Computed values

DFT (PBE) run on wurtzite ZnTe (P63mc) finished: volume = 29.3 Å³ per atom; vs observed: volume 27.59 Å³/atom (diffraction)
rev-vdW-DF2 run on GeBi2Sb2Se7 (P3m1, trigonal) finished: volume = 27.0 Å³ per atom
PBE+D3(BJ) run on ordered SnSe1.25S0.75 (Cm, monoclinic), uniaxial strain ε = +4.5% along [001] finished: volume = 25.4 Å³ per atom
PBE+U run on Hg2RhEu2Ge5 (Ibam, orthorhombic) finished: volume = 22.8 Å³ per atom
PET-MAD-S 1.6 (machine-learned potential) run on B27 titanium monosilicide finished: volume = 14.8 Å³ per atom
rVV10 run on ordered InCl0.5I0.5 (Amm2, orthorhombic), +3.6% biaxial strain parallel to (001) finished: volume = 36.2 Å³ per atom
DFT (PBE) run on Ti3BaO6 (P4/mmm, tetragonal), at 6 GPa finished: volume = 11.8 Å³ per atom
r2SCAN meta-GGA run on SnGe (I-4m2) finished: volume = 23.1 Å³ per atom